First-principles data

compound; symmetry; case; theory; remark; result; expt.
RhAuCd2In2; P4/mmm; 2 + 2 superlattice; r²SCAN; -; formation energy from the elements -0.24 eV atom⁻¹; -
Co2Mn2TiZr; P-4m2, no. 115; superlattice with 2/2 periodicity; BLYP; -; magnetic moment per atom 0.39 μ_B/atom; -
ZrTiSe4; C2/m; -; LDA; -; density of states within about 0.4 eV of the Fermi energy 0.285 states/eV per atom; -
PbAt2; -; two-dimensional (2D) nanosheet, bilayer, 180° twist, At on top of At; r²SCAN+rVV10; -; calculated Eg 2.17 eV; -
Ga2Pu; P6/mmm, no. 191; -; r²SCAN-L; -; "density of states within about 0.4 eV of the Fermi energy 1.099 states/eV per atom; spin polarization ratio near the Fermi energy 49.67 %; maximum atom-resolved spin moment 5.288 μ_B"; -
CsCl-type LiMg; -; -; TM; -; density of states within about 0.4 eV of the Fermi energy 0.414 states/eV per atom; -
NbNa2Cl2Br4; C2/m, no. 12; -; MVS; -; density of states within about 0.4 eV of the Fermi energy 0.815 states/eV per atom; -
NbNaO3; P4mm, no. 99; -; PBEsol; -; "reflectivity R(λ = 589 nm) 19.76 %; optical constant n at 589 nm 2.600; optical extinction coefficient at a wavelength of 589 nm 0.000; optical constant n at 193 nm 1.092; optical extinction coefficient at a wavelength of 193 nm 0.940"; -
NbSe2; R-3m, no. 166; -; rVV10; -; V/N 22.9 Å3/atom; NbSe2 (P-6m2): volume = 22.24 Å³/atom (diffraction)
Hf4CN2; I-4m2, no. 119; -; LAK; -; density of states within about 0.4 eV of the Fermi energy 0.451 states/eV per atom; -
Ga2In2P2AsSb; C2, no. 5; superlattice with 3/3 periodicity; PBEsol; -; formation energy from the elements -0.19 eV atom⁻¹; -
LaYC4; P4/mmm; 1 + 1 superlattice; r²SCAN-L; -; density of states within about 0.4 eV of the Fermi energy 0.316 states/eV per atom; -
YNi2Ge2; P4/nmm; -; PBEsol; -; density of states within about 0.4 eV of the Fermi energy 0.551 states/eV per atom; -
PdAu4; Immm; -; PBEsol; -; density of states within about 0.4 eV of the Fermi energy 0.359 states/eV per atom; -
HgCdC2N4; P-3m1, no. 164; superlattice with 3/3 periodicity; HSE06; -; calculated Eg 2.15 eV; -
Ti2FeRh; Fm-3m; -; optPBE-vdW; -; V/N 14.1 Å3/atom; -
Co2SiGe; C2/m, no. 12; superlattice with 2/2 periodicity; SCAN+rVV10; -; density of states within about 0.4 eV of the Fermi energy 0.571 states/eV per atom; -
Ti2CO; P4/mmm, no. 123; -; PBEsol; -; V/N 9.6 Å3/atom; -
GdCsSeS; P2/m, no. 10; superlattice with 1/1 periodicity; HSE12s; -; magnetic moment per atom 1.75 μ_B/atom; -
Cu2Co8NbTa; P-4m2, no. 115; superlattice with 2/2 periodicity; PBEsol; -; V/N 11.5 Å3/atom; -
IrAgCo6Ta2Nb2; R3m, no. 160; superlattice with 1/1 periodicity; BEEF-vdW; doubtful: it includes the strain energy of another functional's geometry; formation energy from the elements -0.01 eV atom⁻¹; -
Rh2CaSrO2; P-4m2, no. 115; superlattice with 1/1 periodicity; r²SCAN; -; "D_calc 6.038 g/cm3; nearest-neighbor distance averaged over all atoms 2.149 Å; lattice parameter a 3.885 Å; unit-cell parameter c 6.658 Å; average distance d_avg from Ca to the 4 nearest atoms 2.488 Å; average distance d_avg from Sr to the 4 nearest atoms 2.632 Å"; -
Zn4CuCa2Ge3; P-4m2, no. 115; -; PET-OMAD-S (machine-learned potential); -; "G_Hill 22.40 GPa; Hill-averaged Young's modulus 60.68 GPa; elastic stiffness constant C11 118.9 GPa; elastic stiffness constant C12 30.01 GPa; elastic stiffness constant C13 49.42 GPa; elastic stiffness constant C33 135.8 GPa"; -
InTiCu6; Pmm2, no. 25; superlattice with 1/1 periodicity; r²SCAN+SOC; doubtful: it includes the strain energy of another functional's geometry; formation energy from the elements -0.01 eV atom⁻¹; -
Ga2PdLa; Cmcm, no. 63; -; PBEsol; -; formation energy from the elements -0.79 eV atom⁻¹; -
NiAs-type AlP; P63/mmc; -; OFR2; -; V/N 16.0 Å3/atom; -
TiZrGe; P4/nmm, no. 129; -; rMS-RPBEl; doubtful: it includes the strain energy of another functional's geometry; formation energy from the elements -0.80 eV atom⁻¹; -
PbSnTeSe; Pm; 1 + 1 superlattice; PET-MAD-S 1.6 (machine-learned potential); -; V/N 32.9 Å3/atom; -
ZnSiSbAs; I212121; 1 + 1 superlattice; PET-OMat-S (machine-learned potential); -; Debye temperature ΘD from the average sound velocity 303.4 K; -
Sn2HgCdSe2; Pmma, no. 51; superlattice with 2/2 periodicity; PBEsol; -; V/N 25.3 Å3/atom; -
Nb2SiC; P63/mmc, no. 194; -; LDA; doubtful: it includes the strain energy of another functional's geometry; formation energy from the elements -0.63 eV atom⁻¹; -
Sr2AlInBi4; Pmma; 2 + 2 superlattice; PBEsol; -; calculated Eg 0.00 eV; -